Computed values

compound	symmetry	case	experiment	functional	remark	result
barium indium oxide (Ba3In2O6)	I4/mmm	biaxial ε∥ = +2%, (110) plane	unstrained Ba3In2O6 (tetragonal, I4/mmm): band gap = 2.8 eV (powder)	vdW-DF-C09	-	calculated bandgap 0.7 eV
B1 zirconium(III) nitride	-	biaxial ε∥ = +1.5%, (111) plane	unstrained ZrN (Fm-3m): volume = 11.99 Å³/atom (diffraction)	PBEsol	-	volume 12 A^3/atom
In3Ga2P2Sb3	R3m	-	-	B3PW91	doubtful: the run may have ended in a false, metastable or unconverged electronic or spin state	calculated lowest direct bandgap 0.469 eV
carborundum	P4_2/mnm	biaxial ε∥ = -0.8%, (001) plane	-	PBEsol	-	elastic strain energy 2.142 meV per atom; mean in-plane normal stress in the tension-positive convention -3.741 GPa